First-principles data

crystal & space group & case & observed & theory & result \\
\hline
CCsFO$_{3}$Sr & P$\bar{6}$m2, no. 187 & - & - & HSE06 & calculated lowest direct bandgap 6.067 eV \\
ordered Pb$_{2}$AsCl$_{0.5}$Br$_{0.5}$ & P2/m, no. 10 & - & - & PBEsol & softest optical mode frequency at q = 0 (negative if unstable) 30.55 cm⁻¹ \\
ordered CdS$_{0.4}$Se$_{0.2}$Te$_{0.4}$ & R3m, no. 160 & - & - & PBEsol & c$_{44}$ 12.64 GPa; ν$_{H}$ 0.362; longitudinal acoustic velocity (polycrystalline average) 3.533 km s⁻¹; transverse acoustic velocity v$_{T}$ in polycrystalline form 1.641 km s⁻¹; Debye temperature from elastic wave velocities 179.1 K \\
La3Y3Bi3TeSe2 & Cm & - & - & HSE06 & calculated band-gap energy 0.00 eV \\
Cu$_{3}$Si$_{2}$Sr & P6/mmm, no. 191 & lattice parameters set to SrPt$_{3}$Si$_{2}$ values & - & HSE06 & density of states within about 0.2 eV of the Fermi energy 0.394 states/eV per atom \\
InAl2Sb3 & I-4m2 & - & - & r2SCAN & c$_{33}$ 77.57 GPa; c$_{44}$ 36.50 GPa; ν$_{H}$ 0.266; empirically estimated Vickers hardness 4.336 GPa; longitudinal acoustic velocity (polycrystalline average) 4.368 km s⁻¹; transverse acoustic velocity v$_{T}$ in polycrystalline form 2.467 km s⁻¹ \\
FeB-type titanium monoboride & - & - & - & BEEF-vdW & density of states within about 0.2 eV of the Fermi energy 0.513 states/eV per atom \\
GeHfO$_{8}$Zr$_{2}$ & P$\bar{4}$2m, no. 111 & - & - & vdW-DF3-opt2 & mean atomic volume 10.8 Å³/atom \\
Hg3BeSeTe3 & Pmm2 & - & - & ωB97X & calculated band-gap energy 4.49 eV \\
ordered Mg$_{0.5}$Zn$_{0.5}$O & R3m, no. 160 & pressure: 10 GPa & Mg0.5Zn0.5O (alloy, P63mc): band gap 4.5 eV (film) & DD-RSH-CAM & calculated lowest direct bandgap 5.333 eV \\
In$_{2}$Pd & Fm$\bar{3}$m, no. 225 & - & - & r2SCAN & ρ 8.502 g/cm3; average nearest-neighbor distance ⟨d$_{NN}$⟩ 2.773 angstrom; a-axis lattice constant 6.403 angstrom; average nearest-neighbor distance at the 4-coordinate In site 2.773 angstrom \\
Rb2AcYSe4 & P2/m & - & - & SevenNet-l3i5 (machine-learned potential) & bulk modulus 29 GPa \\